DFT-r2SCAN gives Dy4Cd (I4/mmm) (remark: 4f moments left out) a maximum atomic magnetic moment μ$_{max}$ of 0.28 μB, a saturation magnetization of 0.08 T and a magnitude of the spin polarisation P at the Fermi energy of 17 %.
r²SCAN+rVV10 gives Ge2Se3 (R-3m) a ρ$_{calc}$ of 5.74 g cm⁻³, an E$_{compound}$ − E$_{competing}$ phases of 75 meV/atom, a cohesive energy per atom of 3.45 eV/atom and a Fermi-level density of states of 0.44 per eV per atom.
DFT-r2SCAN predicts that NaGeTaO$_5$ (C2/c) has a shear modulus of 53 GPa and an elastic modulus (E) of 133 GPa.
DFT-r2SCAN gives Sr$_3$Pt$_2$Ga (Cmcm) an average volume per atom of 28.2 Å^3/atom.
r²SCAN+rVV10 gives a (331)-oriented surface of ScNbRu$_2$ (Fm$\bar{3}$m) a specific surface energy of 2.93 J m⁻².
DFT-r2SCAN predicts that CrCoB$_3$ (Cmcm) has a shear modulus of 187 GPa and an elastic modulus (E) of 453 GPa.
r²SCAN+rVV10, against HSE06's band edges predicts that Li on Cd's site in Mg2CdSeS2 (Cmc21) has an acceptor CTL w.r.t. VBM of 1.13 eV and a min(E$_T$ − E$_V$, E$_C$ − E$_T$) for the deepest defect level of 1.13 eV.
DFT-r2SCAN gives MgPt$_3$O$_6$ (Cmmm) a crystal elongation from the Wulff construction of 1.14, a flatness of the minimum-surface-energy crystal shape of 1.3, a percentage area of the main crystallographic form in the equilibrium habit of 53 %, a weighted surface energy γ̄ (Wulff shape) of 1.639 J m⁻², an E$_f$ of a 5 nm nanoparticle of -0.979 eV/atom and a degree of sphericity of the equilibrium crystal habit of 0.89.
DFT-r2SCAN gives Pd$_3$Sb$_2$S$_2$ (C2/m) an average volume per atom of 20.3 Å^3/atom.
r²SCAN+rVV10 predicts that the (201) surface of NiSbSe (P213) (no spin) has an E$_{vac}$ − E$_F$ of 4.77 eV.
r²SCAN+rVV10 predicts that DyBi (Fm-3m) has a ρ$_{calc}$ of 10.03 g cm⁻³, an E$_{compound}$ − E$_{competing}$ phases of -264 meV/atom and a Fermi-level density of states of 0.12 per eV per atom.
DFT-r2SCAN predicts that a (100)-oriented surface of Sc$_3$GaO (Pm$\bar{3}$m) has a specific surface energy of 1.23 J m⁻².
DFT-r2SCAN predicts that full-Heusler Co$_2$MnGe has a maximum atomic magnetic moment μ$_{max}$ of 3.17 μB, a saturation magnetization of 1.27 T, a magnitude of the spin polarisation P at the Fermi energy of 80 % and a magnetic energy difference ΔE = E$_{other}$ − E$_{FM}$ (lowest-energy other order) of 150 meV per magnetic atom. As measured, it has an ordered moment of 3.25 μB (for Mn, XMCD) and a saturation magnetisation of 1.259 T (L21).
RPBE gives the (001) surface of CaLaGe2 (Amm2) (remark: on the La side of (001), next to Ca, Ge and La) a dissociative chemisorption energy of N$_2$ with fragments on neighbouring sites at the RPBE level of -0.36 eV.
r²SCAN+rVV10 gives Cs$_2$KSb$_2$Br$_9$ (P$\bar{3}$m1) a computed band gap of 2.00 eV.
r²SCAN+rVV10 predicts that GeP$_4$Se$_8$ (F$\bar{4}$3m) has a magnetization M of 0.00 Bohr magnetons per atom.